First-principles data

Crystal  Space group  Method  Remark  Energy of formation [eV/atom]  lab value
Pt₃SnS₄Se₄  P3̄m1  r2SCAN+D3(BJ)  -  -0.45  -
Cr₂W₃V₃  Immm  hybrid DFT (HSE06)  doubtful: it includes the strain energy of another functional's geometry  0.18  -
ZnPtRhTi  I4̄m2  DFT (PBEsol)  -  -0.82  -
SnPtS2Te2  Imm2  optPBE-vdW  -  -0.30  -
ZrCoPt2  I4/mmm  r2SCAN+rVV10  -  -0.81  -
IrFe₃  Pmmn  DFT (r2SCAN)  doubtful: it relaxed to a cell whose proportions differ from the given one's by over 8%  0.01  -
Al₂GaBN₄  I4̄  hybrid DFT (HSE06)  doubtful: it includes the strain energy of another functional's geometry  -1.02  -
CuPt₂  I4/mmm  PET-OMat-S (machine-learned potential)  -  -0.10  -
K₂TeSe₃  P2₁/c  PET-OMAD-S (machine-learned potential)  -  -0.65  -
Sn₃Ni₂IrLa₃  P6̄2m  MACE-MPA-0 (machine-learned potential)  -  -0.70  -
Au₂Ir₂Rh₃RuMg₈  Pm  mBEEF  doubtful: it includes the strain energy of another functional's geometry  -0.47  -
In₄ZnCa₃N₄  I4mm  DFT (r2SCAN)  -  -0.42  -
Ga₇Te₁₀  R32  DFT-LDA  doubtful: it includes the strain energy of another functional's geometry  -0.30  formation enthalpy -958 kJ/mol (relying on a tabulated enthalpy of Ga₂Te₃, at 298 K, by the electromotive force method)
Zr6NO2  Pnnm  DFT (r2SCAN)  -  -1.77  -
PdIn2  Fddd  DFT (r2SCAN)  -  -0.45  -
Ca3Ir2Ge4  C2/m  r2SCAN+SOC  doubtful: it includes the strain energy of another functional's geometry  -0.71  -